Computed values

| Compound | Symmetry | System | Method | Remark | Result | measured |
|---|---|---|---|---|---|---|
| WMoSe4 | P2_1/m, #11 | +1.2% uniaxial strain along [100] | DFT (LDA) | - | volume 20.2 Å3/atom | - |
| LuInGa2O6 | P-3m1 | on the lattice of ScInGa2O6 | DFT-PBEsol | - | static εr 14.4 | - |
| Pb2CuTeO6 | I4/m | +1% biaxial strain in the (001) plane | PBE+U | - | orientationally averaged effective hole mass (harmonic average) 0.754 m0; highest spin moment of any atom 0.723 Bohr magnetons | - |
| Mo2S3Te | P3m1, #156 | - | DFT (LDA) | doubtful: it includes the strain energy of another functional's geometry | formation energy from the elements -0.82 eV atom⁻¹ | - |
| MoSTe | R3m, #160 | -1% uniaxial strain along [1-100] | rVV10 | - | volume 21.8 Å3/atom | - |
| CuCd2GaTe4 | Cm, #8 | - | DFT-PBE | - | mean distance between the tellurium site and the 4 closest atoms 2.755 Å | - |
| Re2Cr | P-3m1, #164 | -1.2% biaxial strain in the (10-10) plane | PET-MAD-S 1.6 (machine-learned potential) | - | volume 13.7 Å3/atom | - |
| Ag2CuSn | Pmm2, #25 | +0.5% uniaxial strain along [001] | DFT (LDA) | - | volume 16.5 Å3/atom | - |
| InGa3Sb4 | R3m, #160 | at 4 GPa | DFT-HSE06 | - | calculated band-gap energy 0.58 eV | Ga0.75In0.25Sb (alloy, F-43m) at ambient pressure: band gap 0.5 eV (polycrystal, 300 K, electrical and optical) |
| In2Al5BN8 | P3m1 | at 3 GPa | HSE06@PBE | - | calculated band-gap energy 2.11 eV | - |
| PbBi2ZrO6 | R3, #146 | R3 order with 40% unlike pairs | DFT (LDA) | - | calculated band-gap energy 2.09 eV | - |
| rock-salt gallium nitride | Fm-3m, #225 | +0.8% uniaxial strain along [111] | DFT-PBE | - | volume 9.8 Å3/atom | unstrained GaN (P63mc): volume 11.52 Å³/atom (diffraction) |
| CeNi4Si | Cmmm | - | DFT-PBE | doubtful | electronic DOS in a window of about ±0.2 eV centered on the Fermi energy 1.024 states/eV per atom | - |
| NaLiB2F8 | Amm2, #38 | +1% biaxial strain in the (010) plane | DFT-PBEsol | - | unit-cell parameter a 6.654 Å; unit-cell parameter b 6.488 Å; lattice parameter c 6.401 Å; theoretical density 2.446 g/cm³; mean nearest-neighbour (NN) spacing 1.534 Å; minimum first-shell distance around B 1.401 Å | - |
| Si2CGe | P-4m2, #115 | +2% biaxial strain in the (001) plane, other dimensions held | PBE+D3(BJ) | without LO-TO splitting | maximum zone-center phonon frequency (no LO-TO splitting) 594 cm⁻¹ | - |
| MgZn2O3 | P3m1, #156 | P3m1 order with 33% unlike pairs | HSE06@PBE | - | calculated smallest valence-to-conduction band gap at the same k-point 2.983 eV | MgZn2O3 (alloy, P63mc): band gap 3.99 eV (film, optical transmission) |
| NbS2 (niobium disulfide) | - | atomically thin sheet, +1.5% uniaxial strain in its plane, at right angles to a shortest lattice vector | GFN1-xTB (tight binding) | - | electronic DOS in a window of about ±0.2 eV centered on the Fermi energy 1.484 states/eV per atom; strain energy 1.159 meV/atom; σ2D (uniaxial, tensile positive) 0.715 N/m | - |
| KLaHfPbO6 | F-43m, #216 | - | HSEsol | - | calculated band-gap energy 4.34 eV | - |
| BaReO3 | P6_3/mmc, #194 | - | DFT-PBEsol | - | volume 14.9 Å3/atom | - |
| TiO2 (titanium dioxide) | P6_222, #180 | -1.5% biaxial strain in the (11-20) plane | DFT-PBEsol | - | out-of-plane strain ε⊥ for the (11-20) orientation 1.968 % | - |
| gamma′-Fe4C | - | spins ferromagnetic | DFT-r2SCAN | doubtful: it includes the strain energy of another functional's geometry | formation energy from the elements 0.16 eV atom⁻¹ | - |
| wurtzite cadmium oxide | - | - | PBEsol+U | - | lowest q = 0 optical phonon frequency ν_opt (minus sign if imaginary) 54.57 cm⁻¹ | - |
| InGaNSb | R3m, #160 | - | DFT-PBE | - | formation energy from the elements 0.14 eV atom⁻¹ | - |
| HfTiAg | I4mm, #107 | +1% biaxial strain in the (100) plane, other dimensions held | DFT-PBEsol | - | electronic DOS in a window of about ±0.2 eV centered on the Fermi energy 0.517 states/eV per atom; Fermi-surface average of vF 3.950 10⁵ m/s; strain energy 2.817 meV/atom; mean biaxial stress (tension positive) 2.709 GPa | - |
| BaCaTiO4 | I4mm, #107 | -0.8% biaxial strain in the (100) plane | rigid-ion Morse (force field) | - | volume 13.8 Å3/atom | - |
| Ga2PAs | P-4m2 | - | PW91 | - | calculated band-gap energy 0.73 eV | Ga2PAs (alloy, F-43m): band gap 2.0 eV (300 K) |
| Fe2CoPdB2 | Cm | on the lattice of Fe2CoNiB2 | WC | - | calculated band-gap energy 0.00 eV | - |
| SrMg2P2 | P-3m1, #164 | on the lattice of SrMg2As2 | DFT-PBE | without LO-TO splitting | maximum zone-center phonon frequency (no LO-TO splitting) 279 cm⁻¹ | - |
| Mg2ZnO3 | P3m1, #156 | - | rigid-ion Morse (force field) | - | volume 11.9 Å3/atom | - |
| Sn4S5Se3 | R3m | -1.5% uniaxial strain along [1-100] | DFT (LDA) | - | volume 23.4 Å3/atom | - |
| Mo3Cr3Sn2 | R32, #155 | - | LDA (VWN) | - | electronic DOS in a window of about ±0.2 eV centered on the Fermi energy 0.817 states/eV per atom | - |
| fcc cobalt | - | - | revPBE | - | magnetic moment per atom 1.68 Bohr magnetons per atom | saturation moment per atom 1.7 μB (close-packed cubic) |